rutile TiO2 (No. 136), (110) plane strained biaxially by +2.4%
functional: GGA-PBEsol
remark: doubtful
CBM effective mass: 0.87 m₀
expt.: unstrained TiO2 (anatase, I41/amd): electron mass 1 m_e (smallest effective mass, slightly oxygen-deficient)

Pb4GeSeTe4 (No. 160), +1.6% equibiaxial strain in (0001), other strain components zero
functional: GGA-PBEsol
remark: doubtful
CBM effective mass: 0.85 m₀

ordered Zr0.25Ti0.75O2 (No. 3), ε_[001] = -1.6%, uniaxial
functional: SCAN
remark: doubtful
CBM effective mass: 3.64 m₀

Na2TaNbO6 (No. 148)
functional: DFT-LDA
remark: doubtful
CBM effective mass: 0.47 m₀

InGaAl2O6 (No. 146)
functional: DFT-LDA
CBM effective mass: 0.31 m₀

MgCr2O4 (No. 141), (001) plane strained biaxially by +2%
functional: GGA-PBEsol
CBM effective mass: 0.93 m₀

Pb2Zn2SeSTe2 (No. 156)
functional: GGA-PBEsol
CBM effective mass: 0.31 m₀

MgHgZnTe3 (Imm2), -1% uniaxial strain along [010]
functional: GGA-PBEsol
CBM effective mass: 0.07 m₀

Y2TaSbO8 (No. 8)
functional: GGA-PBE
remark: doubtful
CBM effective mass: 1.53 m₀

K2ScBO4 (F-43m)
functional: r2SCAN+SOC
CBM effective mass: 0.47 m₀

GaAs, under +3% shear between [110] and [001]
functional: DFT-LDA
CBM effective mass: 0.02 m₀
expt.: unstrained GaAs (zinc blende, F-43m): electron mass 0.067 m_e (literature value)

ordered Ge0.5Si0.5O2 (No. 113)
functional: GGA-PBEsol
CBM effective mass: 0.34 m₀

tetragonal BaTiO3
functional: r2SCAN+SOC
CBM effective mass: 0.67 m₀
expt.: electron mass 6.5 m_e (n-type)

ordered Mg0.5Zn0.5Se (No. 156), under uniaxial strain of +2.25% in the [11-20] direction, other dimensions fixed
functional: RPBE+D3
CBM effective mass: 0.14 m₀

Ba2ZrSnO6 (No. 123), ε_[001] = +3%, uniaxial
functional: WC
CBM effective mass: 0.30 m₀

In5GaN6 (No. 157)
functional: r2SCAN meta-GGA
remark: doubtful: the gap is so narrow that the bands may be inverted
CBM effective mass: 0.04 m₀

CsAu3O2 (P-3m1), -2.25% biaxial strain in the (10-10) plane
functional: GGA-PBE
remark: doubtful
CBM effective mass: 1.76 m₀

CdSn5O6 (No. 99)
functional: DFT-LDA
remark: doubtful: the gap is so narrow that the bands may be inverted
CBM effective mass: 1.23 m₀

cubic SrTiO3 (No. 221), (001) plane strained biaxially by -1%
functional: GGA-PBE
CBM effective mass: 0.57 m₀
expt.: SrTiO3 (Pm-3m): electron mass 1.8 mₑ (roughly, a density-of-states mass, at light doping, below 9 K, from the electronic specific heat, on Nb-doped single crystals)

matlockite-type SrFBr
functional: GGA-PBEsol
CBM effective mass: 0.50 m₀

PbSiS4 (No. 82), at 1.5 GPa
functional: rev-vdW-DF2
CBM effective mass: 0.40 m₀

BaHgSe2 (No. 166)
functional: GGA-PBE
CBM effective mass: 0.33 m₀

HfSSe, sheet, +0.75% biaxial strain in its plane
functional: rSCAN
CBM effective mass: 0.44 m₀

InGa3Se3S (No. 156), +2% equibiaxial strain in (0001), other strain components zero
functional: GGA-PBEsol
CBM effective mass: 0.09 m₀